Computed values

compound, symmetry, system, method, remark, result, expt.
trigonal GeSi3C3Sn, "P3m1, #156", at 9 GPa, LDA, -, density of states within about 0.2 eV of the Fermi level 0.174 states/eV per atom, -
tetragonal WMo3, "P4/mmm, #123", -, PBE, -, density of states within about 0.2 eV of the Fermi level 0.585 states/eV per atom; shear modulus (Hill average) 129.2 GPa; Young's modulus (Hill average) 335.3 GPa; elastic constant C11 441.7 GPa; elastic constant C12 214.4 GPa; elastic constant C13 170.6 GPa, -
B2 AlRh, Pm-3m, on the lattice of MnRh, r²SCAN+rVV10, -, density of states within about 0.2 eV of the Fermi level 0.258 states/eV per atom; shear modulus (Hill average) 92.40 GPa; Young's modulus (Hill average) 236.6 GPa; elastic constant C11 278.8 GPa; elastic constant C12 129.6 GPa; elastic constant C44 106.6 GPa, -
monoclinic TiWNi2Si4, "P2/m, #10", -, PBE, -, density of states within about 0.2 eV of the Fermi level 0.461 states/eV per atom, -
Co3NiSi4, R3, -1% biaxial strain in the (11-20) plane, PBEsol, -, "density of states within about 0.2 eV of the Fermi level 0.382 states/eV per atom; energy relative to the unstrained cell 3.007 meV/atom; mean in-plane stress, positive in tension -4.437 GPa", -
orthorhombic MnFe3, "Pmm2, #25", +1.6% biaxial strain in the (010) plane, PBE, -, "density of states within about 0.2 eV of the Fermi level 1.196 states/eV per atom; mean Fermi velocity 2.840 10⁵ m/s; energy relative to the unstrained cell 9.892 meV/atom; mean in-plane stress, positive in tension 9.274 GPa", -
hexagonal InMnO3, "P63/mmc, #194", spins ferromagnetic, PBE, -, density of states within about 0.2 eV of the Fermi level 0.175 states/eV per atom; spin polarisation near the Fermi level 4.94 %; largest spin moment on one atom 3.479 μB, "InMnO3 (P63cm): ordered moment = 3.25 μB (for Mn, at 1.5 K, by neutron diffraction, on a powder)"
A15 Nb3Pt, Pm-3n, -, PBE, -, density of states within about 0.2 eV of the Fermi level 1.212 states/eV per atom, -
Hf, Fm-3m, -, r2SCAN, -, density of states within about 0.2 eV of the Fermi level 1.354 states/eV per atom; mean Fermi velocity 4.544 10⁵ m/s; shear modulus (Hill average) 48.32 GPa; Young's modulus (Hill average) 125.5 GPa; elastic constant C11 139.8 GPa; elastic constant C12 85.67 GPa, "Hf (P63/mmc): shear modulus = 56 GPa (293 K); Hf (hcp, P63/mmc): Young's modulus = 141 GPa"
PdPtAsI, -, nanosheet, PBEsol, -, density of states within about 0.2 eV of the Fermi level 0.408 states/eV per atom, -
MoVS4, -, "sheet, on the lattice of HfVS4", PBE, -, density of states within about 0.2 eV of the Fermi level 0.655 states/eV per atom; spin polarisation near the Fermi level -4.26 %; largest spin moment on one atom 0.781 μB, -
cubic nickel disilicide, "Fm-3m, #225", at 8 GPa, PBE, -, density of states within about 0.2 eV of the Fermi level 0.291 states/eV per atom; mean Fermi velocity 6.511 10⁵ m/s, -
orthorhombic CaPbNb2O6, "Amm2, #38", -4.5% uniaxial strain along [100], PBE, -, density of states within about 0.2 eV of the Fermi level 0.320 states/eV per atom, -
monoclinic Nb3NiSi4, "Pm, #6", -, PBEsol, -, density of states within about 0.2 eV of the Fermi level 0.495 states/eV per atom, -
cubic PtLi4, "Im-3m, #229", -, PBEsol, -, density of states within about 0.2 eV of the Fermi level 0.224 states/eV per atom, -
hcp elemental tin, -, -, LDA, -, density of states within about 0.2 eV of the Fermi level 0.489 states/eV per atom; mean Fermi velocity 13.32 10⁵ m/s; energy relative to the I4/mmm structure 3.14 meV/atom, -
monoclinic TiPt2NiSi4, "Pm, #6", "+2% uniaxial strain along [010], other dimensions held", PBE, -, "density of states within about 0.2 eV of the Fermi level 0.572 states/eV per atom; energy relative to the unstrained cell 3.216 meV/atom; uniaxial stress, positive in tension 3.515 GPa", -
trigonal Re2SSe3, "P3m1, #156", -, r2SCAN, -, density of states within about 0.2 eV of the Fermi level 0.692 states/eV per atom, -
fcc iridium, -, -, LDA, -, density of states within about 0.2 eV of the Fermi level 0.886 states/eV per atom; mean Fermi velocity 8.170 10⁵ m/s; shear modulus (Hill average) 241.6 GPa; Young's modulus (Hill average) 603.8 GPa; elastic constant C11 640.4 GPa; elastic constant C12 282.2 GPa, "shear modulus = 221 GPa (fcc), Young's modulus = 517 GPa, C11 = 580 GPa (single crystal, 300 K), C12 = 249 GPa (fcc)"
rhombohedral InAlTe2, "R-3m, #166", "+2.4% uniaxial strain along [11-20], other dimensions held", PBE, -, "density of states within about 0.2 eV of the Fermi level 0.174 states/eV per atom; mean Fermi velocity 6.786 10⁵ m/s; energy relative to the unstrained cell 3.152 meV/atom; uniaxial stress, positive in tension 1.435 GPa", -
orthorhombic Pt3Pd, "Cmmm, #65", -, revPBE, -, density of states within about 0.2 eV of the Fermi level 1.801 states/eV per atom, -
Zr5C3Si2, C2/m, at 3 GPa, PBEsol, -, density of states within about 0.2 eV of the Fermi level 0.278 states/eV per atom, -
trigonal In3GaSb4, "P3m1, #156", +3% biaxial strain in the (0001) plane, TPSS, doubtful, density of states within about 0.2 eV of the Fermi level 0.044 states/eV per atom, -
hexagonal CdHgPF, "P-6m2, #187", -, PBE+D3, -, density of states within about 0.2 eV of the Fermi level 0.144 states/eV per atom, -